First-principles data

EAM (force field) run on Co2Pt2Ni [Imm2], -1.5% biaxial strain in the (001) plane finished: atomic volume = 12.3 Å³ per atom
DFT (PBEsol) run on UFeGa5 [P4/mmm], uniaxial [110] strain of +2% finished: atomic volume = 16.8 Å³ per atom
PET-OMat-S (machine-learned potential) run on Ti5WCo4 [P4/mmm] finished: atomic volume = 13.8 Å³ per atom
PET-OMAD-S (machine-learned potential) run on Zn2SnTe4 [I-42m] finished: atomic volume = 30.8 Å³ per atom
r2SCAN meta-GGA run on Ga4Y3N7 [R3m] finished: atomic volume = 11.6 Å³ per atom
rVV10 run on HfTiTe4 [P-1] finished: atomic volume = 29.7 Å³ per atom
SG4 run on PbTe2 [Pa-3] finished: atomic volume = 36.6 Å³ per atom
HSE06 hybrid DFT run on In2Si2O7 (indium disilicate) [C2/m], uniaxial [001] strain of +1.6% finished: atomic volume = 12.1 Å³ per atom; vs expt.: unstrained In2Si2O7 (C2/m): volume 11.89 Å³/atom (300 K, diffraction)
DFT (PBEsol) run on Mo8Cr [I4/mmm], -2% isotropic strain within the (001) plane finished: atomic volume = 14.5 Å³ per atom
PET-MAD-S 1.6+D3(BJ) (machine-learned potential) run on CH4N2O [P21212], at 2 GPa finished: atomic volume = 7.2 Å³ per atom
optB88-vdW run on AuCuSb [F-43m] finished: atomic volume = 21.7 Å³ per atom
r²SCAN+rVV10 run on CoNi3 [P-6m2], +0.5% isotropic strain within the (0001) plane finished: atomic volume = 10.5 Å³ per atom
DFT (PBEsol) run on InScAl2N4 [I-4m2] finished: atomic volume = 10.2 Å³ per atom
MACE-MPA-0 (machine-learned potential) run on TaMoO5 [P4/nmm] finished: atomic volume = 14.9 Å³ per atom
HSE06+D3 run on C2H6Se6 [P21/c], -1% uniaxial strain along [010] finished: atomic volume = 20.6 Å³ per atom
DFT (PBEsol) run on K4PdP2 [R-3m] finished: atomic volume = 33.0 Å³ per atom